Computed values

- Ni₅Al₃ [Cmmm, no. 65], +2% (100) biaxial strain: DFT-PBEsol volume 11.4 Å³ per atom
- HfSiO₄ [I4₁/amd, no. 141], under 10 GPa: DFT-r2SCAN (remark: without LO-TO splitting) highest zone-center phonon frequency 1085 cm⁻¹ [expt.: HfSiO4 (I41/amd) at ambient pressure: highest zone-centre phonon = 1018 cm⁻¹ (Raman spectroscopy)]
- Nb6RhAu [Pm-3]: DFT (LDA) (remark: doubtful: it includes the strain energy of another functional's geometry) formation energy -0.18 eV per atom
- TiPdIrAu [I4̄m2, no. 119]: SevenNet-0 (machine-learned potential) lowest optical phonon at the zone centre (negative if imaginary) 84.80 cm⁻¹
- BeZn2Te3 [Cmc21]: DFT-r2SCAN volume 26.4 Å³ per atom
- La₂AlSn [Amm2, no. 38]: MACE-MPA-0 (machine-learned potential) (remark: without LO-TO splitting) highest zone-center phonon frequency 218 cm⁻¹
- Hg₆SSe₂Te₃ [P3m1, no. 156]: PET-OMAD-S (machine-learned potential) lowest optical phonon at the zone centre (negative if imaginary) 12.67 cm⁻¹
- ordered Cd₀.₂Hg₀.₈Se [I4̄, no. 82]: N12 formation energy -0.25 eV per atom